We ran PET-OMat-S+D3(BJ) (machine-learned potential) on SO2 [Aea2] (+1.6% uniaxial strain along [100]) and found that its volume is 17.9 Å³/atom. In the lab, unstrained SO2 (Aea2) shows a volume of 18.45 Å³/atom (143 K, diffraction).
When Zn2HgSSe2 [Cmc21] is calculated with r2SCAN, the volume is 23.7 Å³/atom.
When monoclinic ordered PbCd$_{0.5}$Zn$_{0.5}$Se$_{2}$ [Pm] (pressurized to 0.5 GPa) is calculated with PBEsol, the volume is 29.9 Å³/atom.
When tetragonal CuRu$_{2}$Ti$_{3}$ [P4/mmm] (+2.4% [001] uniaxial strain) is calculated with SG4, the volume is 14.3 Å³/atom.